{"compound": "Zn2SnMg2Te5", "space_group": "Imm2, no. 44", "method": "DFT-PBEsol", "volume [Å³ per atom]": 33.0}
{"compound": "SnPb3SeS3", "space_group": "Cm, no. 8", "method": "PET-OMat-S (machine-learned potential)", "volume [Å³ per atom]": 27.3}
{"compound": "HfSiO4", "space_group": "I41/amd", "method": "PET-MAD-S 1.6 (machine-learned potential)", "volume [Å³ per atom]": 10.8, "measured": "volume = 10.73 Å³/atom (diffraction)"}
{"compound": "Cu4BaAs2", "space_group": "R-3m, no. 166", "method": "DFT-PBEsol", "volume [Å³ per atom]": 17.3, "measured": "volume = 18.09 Å³/atom (diffraction)"}
{"compound": "3R-copper(I) aluminate", "system": "-1% uniaxial strain along [0001]", "method": "rigid-ion Morse (force field)", "volume [Å³ per atom]": 9.8, "measured": "unstrained CuAlO2 (R-3m): volume = 10.04 Å³/atom (diffraction)"}
{"compound": "CaPdGe", "space_group": "P63/mmc", "method": "GAM", "remark": "doubtful: it relaxed to a cell whose proportions differ from the given one's by over 8%", "volume [Å³ per atom]": 21.1}
{"compound": "Nb3V", "space_group": "Fm-3m, no. 225", "method": "MACE-MPA-0 (machine-learned potential)", "volume [Å³ per atom]": 17.2}
{"compound": "Bi2Te3-type diindium tritelluride", "system": "-1.2% uniaxial strain along [0001]", "method": "HSE06+D3(BJ)", "volume [Å³ per atom]": 28.8, "measured": "unstrained In2Te3 (F-43m): volume = 35.18 Å³/atom (diffraction)"}
{"compound": "Rh2LiGe", "space_group": "Immm, no. 71", "method": "PET-MAD-S 1.6 (machine-learned potential)", "volume [Å³ per atom]": 12.6}
{"compound": "Pb2GaFe3", "space_group": "P6/mmm, no. 191", "method": "HSE12", "volume [Å³ per atom]": 20.0}
{"compound": "Na2SnCd2Te4", "space_group": "C2/m", "method": "PET-OMat-S (machine-learned potential)", "volume [Å³ per atom]": 33.2}
{"compound": "TiZrSi", "space_group": "I4/mmm, no. 139", "method": "DFT-PBEsol", "volume [Å³ per atom]": 17.1}